First-principles data

## TiHfCN (R3m, No. 160)
RPBE results
density of states within about 0.2 eV of the Fermi level: 0.309 states/eV per atom
mean Fermi velocity: 6.433 10⁵ m/s

## ordered CdS0.6Se0.4 (R3m, No. 160), +2% biaxial strain in the (0001) plane, other dimensions held
PBEsol results
remark: without LO-TO splitting
top optical phonon: 276 cm-1

## ordered Mg0.8Zn0.2O (R-3m, No. 166)
PW91 results
hole mass (harmonic mean over directions): 1.165 m_e

## Pb2ZrSnO6 (Pmm2, No. 25), +1.5% uniaxial strain along [100]
PBE results
theoretical smallest direct gap: 2.640 eV

## B2 RuAl (Pm-3m, No. 221), +1.2% biaxial strain in the (001) plane
PBE results
volume: 13.8 Å³/atom
experiment: unstrained RuAl (Pm-3m): volume 13.39 Å³/atom (diffraction)

## PbSiN2 (P3m1, No. 156)
MACE-MPA-0+D3(BJ) (machine-learned potential) results
lowest optical phonon at the zone centre (negative if imaginary): 109.0 cm⁻¹

## NbAlAs2 (P3m1), at 12 GPa
PBE results
remark: doubtful: the k-mesh, or the interpolation on it, may be too coarse
density of states within about 0.2 eV of the Fermi level: 0.879 states/eV per atom
mean Fermi velocity: 3.342 10⁵ m/s

## Sr2ZrTiO6 (Fm-3m), -2% uniaxial strain along [001]
rigid-ion Morse (force field) results
volume: 13.0 Å³/atom

## TiO2, ultrathin sheet
TPSS results
lowest optical phonon at the zone centre (negative if imaginary): 218.7 cm⁻¹

## ordered In1.5Al0.5O3 (R3, No. 146), +1% biaxial strain in the (11-20) plane
r2SCAN results
remark: doubtful
hole mass (harmonic mean over directions): 2.459 m_e

## CdZn3S2Se2 (P3m1, No. 156)
PET-OMAD-S (machine-learned potential) results
energy of formation: -0.67 eV/atom

## rock-salt LaP (Fm-3m), +1.5% biaxial strain in the (001) plane
PBE results
energy relative to the unstrained cell: 6.564 meV/atom
mean in-plane stress, positive in tension: 2.455 GPa